{"formula": "MoTiC2", "sg": "R-3m", "case": "Cl on the C site, 1 in every 14 substituted", "xc": "LDA", "density of states within about 0.4 eV of the Fermi level [states/eV per atom]": 0.411}
{"formula": "argutite (GeO2)", "case": "(001) surface, film 4.4 angstroms in thickness", "xc": "GGA-PBE", "ionization energy [eV]": 6.94}
{"formula": "RuLaSr2O6", "sg": "R-3", "case": "Hf on the La site, 1 in every 4 substituted", "xc": "GGA-PBEsol", "remark": "not the ground state", "lattice constant a [Å]": 5.853, "lattice constant c [Å]": 14.10, "mean distance from the doped site to its 6 nearest neighbours [Å]": 2.095, "change in volume per atom [%]": -3.901}
{"formula": "V2Cd2O7", "sg": "C2/m", "case": "F on the O site (site 1 of 3), 1 in every 21 substituted", "xc": "GGA-PBE", "substitution energy [eV]": 0.27}
{"formula": "HgCd3Se2Te2", "sg": "P3m1", "case": "neutral vacancy on the Te sublattice (next to 1 Cd and 3 Hg), 32-atom simulation cell, with respect to the elemental phases", "xc": "LDA", "remark": "doubtful: it includes the strain energy of another functional's geometry", "defect formation energy [eV]": 2.34}
{"formula": "Al5P4As", "sg": "R3m", "xc": "GGA-PBE", "elastic constant C13 [GPa]": 40.11, "elastic constant C33 [GPa]": 158.1, "elastic constant C44 [GPa]": 40.20, "Poisson's ratio (Hill average)": 0.259, "Vickers hardness (empirical estimate) [GPa]": 6.885, "longitudinal speed of sound in a polycrystal [km/s]": 7.354}
{"formula": "ZnSrBaAs2", "sg": "P3m1", "case": "(11-20) surface, film 4.4 angstroms in thickness", "xc": "LDA", "remark": "doubtful: it includes the strain energy of another functional's geometry", "surface energy [J/m2]": 0.75}
{"formula": "MoWS2Se2", "sg": "Pm", "case": "sheet, 2-layer-thick film", "xc": "GLLB-SC", "calculated band gap [eV]": 1.73, "experimental value": "MoWS2Se2 (alloy, P63/mmc): optical gap 1.74 eV (nanostructure, UV-Vis absorbance)"}
{"formula": "SnHfS4", "sg": "P21", "case": "(100) surface, film 12.4 angstroms in thickness", "xc": "GGA-PBEsol", "calculated smallest direct gap [eV]": 0.632}
{"formula": "ZrSiS", "sg": "Cmme", "case": "neutral Si-on-S antisite, under +1.6% of biaxial strain in the (110) plane, 24-atom cell", "xc": "GGA-PBEsol", "mean outward shift of the defect site's first shell of neighbours [Å]": 0.014, "largest shift of a host atom [Å]": 0.062}
{"formula": "Co2Rh", "case": "(001) film, film thickness ~12 Å, {110}-oriented with respect to the parent cubic axes, Fe in place of the outermost Co", "xc": "GGA-PBEsol", "net moment [μB/atom]": 1.58}
{"formula": "CaCl2", "sg": "Fm-3m", "case": "(111) surface, 7.6 Å film", "xc": "PET-OMAD-S (machine-learned potential)", "surface energy [J/m2]": 0.18}
{"formula": "GeSi7", "sg": "Pm", "case": "Bi on the Ge site, 1 in every 4 substituted", "xc": "r²SCAN", "lattice constant a [Å]": 6.394, "lattice constant b [Å]": 3.871, "lattice constant c [Å]": 6.731, "mean distance from the doped site to its 4 nearest neighbours [Å]": 2.652, "change in volume per atom [%]": 2.134}
{"formula": "NaCl-type LuN", "case": "(001) surface, film 7.0 angstroms in thickness", "xc": "GGA-PBE", "electron affinity [eV]": 2.85}
{"formula": "MgSrF4", "sg": "P4/mmm", "xc": "LDA", "calculated band gap [eV]": 5.63}
{"formula": "ZrN", "sg": "I4/mmm", "case": "neutral vacancy on the N sublattice, in-plane strain: -3% biaxial, plane: (001), cell size: 32 atoms, μ_Zr at the Zr-rich limit", "xc": "GGA-PBE", "defect formation energy [eV]": -0.36}
{"formula": "spinel ZnGa2O4", "sg": "Fd-3m", "case": "neutral Ga-on-Zn antisite, 28-atom cell", "xc": "LDA", "remark": "doubtful", "net spin moment of the cell [μB]": 0.000, "largest spin moment on one atom [μB]": 0.000}
{"formula": "SnPbTe2", "sg": "C2/m", "xc": "GGA-PBE", "lattice constant a [Å]": 15.22, "lattice constant b [Å]": 4.588, "lattice constant c [Å]": 7.955, "density [g/cm³]": 7.059, "mean distance to the nearest neighbour [Å]": 3.227, "β of the conventional cell [°]": 100.1}
{"formula": "Cu3Bi2", "sg": "P-3m1", "case": "sheet, 3 layers", "xc": "PBEsol+D3", "work function [eV]": 4.23}
{"formula": "AlCo2Ti", "sg": "P4/mmm", "case": "(110) surface, film 4.1 angstroms in thickness", "xc": "LDA", "density of states within about 0.2 eV of the Fermi level [states/eV per atom]": 0.854}
{"formula": "VNbSnS6", "sg": "Cm", "case": "sheet, 1L nanosheet", "xc": "GGA-PBE", "density of states within about 0.2 eV of the Fermi level [states/eV per atom]": 0.380, "spin polarisation near the Fermi level [%]": 25.65, "largest spin moment on one atom [μB]": 1.310}
{"formula": "Ga4As3P", "sg": "P-43m", "xc": "PBEsol+D3", "volume [Å³/atom]": 22.0}
{"formula": "rock-salt ScN", "sg": "Fm-3m", "xc": "HSE", "calculated band gap [eV]": 0.91, "experimental value": "band gap 1.2 eV (rock salt, ARPES)"}
{"formula": "Al3GaSb4", "sg": "R3m", "case": "Hg on the Ga site, 1 in every 4 substituted", "xc": "LDA", "remark": "doubtful: it includes the strain energy of another functional's geometry", "substitution energy [eV]": 0.88}